Computed values

Formula & Symmetry & System & Functional & net magnetic moment μ [Bohr magnetons per atom] & experiment \\
\hline
tetragonal TiCo$_{2}$Al & P4/mmm & - & r2SCAN meta-GGA & 0.25 & TiCo2Al (L2_1, Fm-3m): saturation moment per atom = 0.175 μB \\
rhombohedral CdNiO$_{2}$ & R$\bar{3}$m & +1.2% isotropic strain within the (0001) plane & PBE+U & 0.00 & - \\
cubic DyPtBi & F$\bar{4}$3m & +1.2% isotropic strain within the (001) plane & DFT (PBEsol) & 1.61 & - \\
ZrVPt2Si2 & Pmn21 & spins ferromagnetic & DFT (PBE) & 0.17 & - \\
VO$_{2}$(R) & - & - & PBE+D2 & 0.33 & - \\
CoSbO3 & P4mm & -0.8% biaxial strain in the (001) plane & rev-vdW-DF2 & 0.00 & - \\
orthorhombic MnFe$_{2}$Co$_{4}$Ni$_{5}$ & Pmmm & +1.2% [001] uniaxial strain & DFT-LDA & 1.24 & - \\
monoclinic V$_{7}$NiO$_{12}$F$_{4}$ & Cm & - & r2SCAN meta-GGA & 0.46 & - \\
orthorhombic CdMnTe$_{2}$ & Pmmm & - & PW91 & 0.00 & - \\
hexagonal MnFeGe & P6$_{3}$/mmc & -1% isotropic strain within the (0001) plane & DFT (PBEsol) & 0.94 & - \\
Ni3Fe3Sn2 & P-6m2 & - & DFT (PBEsol) & 0.89 & - \\
tetragonal Fe$_{2}$CoNi & P4/mmm & - & LAK & 2.15 & - \\
monoclinic AgCrO$_{2}$ & P2/m & - & DFT (PBEsol) & 0.00 & - \\
monoclinic Li$_{5}$Cr$_{2}$Ni$_{5}$O$_{12}$ & C2 & - & PBE+U & 0.54 & - \\
rhombohedral NiFe & R$\bar{3}$m & - & DFT-LDA & 1.55 & Fe0.5Ni0.5 (alloy, Fm-3m): saturation moment per atom = 1.65 μB (magnetisation) \\
cubic Eu$_{12}$Co$_{6}$Pb & Im$\bar{3}$ & - & PBE+U & 4.33 & - \\